According to HSE06@PBE, ordered Mg0.25Zn0.75O [Pmm2, orthorhombic] ((001) biaxial strain, ε_∥ = -1%) has a calculated width of the largest electronic gap close to E_F of 2.997 eV and a calculated E_gap (HOMO-LUMO) of 2.997 eV. Experiment gives Mg0.25Zn0.75O (alloy, P63mc) a band gap of 3.83 eV (film, optical absorption). At the LDA level, the ordered Sn0.5Ge0.25Si0.25(11-20) surface [R3m, rhombohedral] (d_slab = 4.3 Å, hydrogen termination) shows a calculated band-gap energy of 1.81 eV. At the r2SCAN level, MgCdZnO3 [Cm] shows a static k value of 8.4. According to LDA, the fluorite-type strontium fluoride(110) surface (8.0 Å thin film) has a ⟨d_NN⟩ of 2.388 Å, a vertical distance between the film's topmost and bottommost nuclei of 5.993 Å and a separation of the closest pair of atoms of 2.359 Å. At the r2SCAN level, the ordered Mg0.5Hg0.5Te(11-20) surface [R3m, rhombohedral] (9.2 Å thin film) shows a ⟨d_NN⟩ of 2.762 Å, a vertical distance between the film's topmost and bottommost nuclei of 7.550 Å and a separation of the closest pair of atoms of 2.743 Å. According to HSE06, a two-dimensional structure of tungsten sulfoselenide (remark: doubtful) has an EA of 3.10 eV. According to Stillinger-Weber (force field), ordered Cd0.2Zn0.8S [R3m, rhombohedral] has a Voigt–Reuss–Hill shear modulus of 29.27 GPa, a modulus of elasticity (Hill average) of 78.22 GPa, an elastic constant C11 of 121.5 GPa, an elastic constant C12 of 56.41 GPa, an elastic constant C13 of 58.28 GPa and an elastic constant C33 of 126.6 GPa. At the vdW-DF-cx level, the TiTa(010) surface [Cmmm, orthorhombic] (9.3 Å thin film) shows an electron work function of 4.76 eV.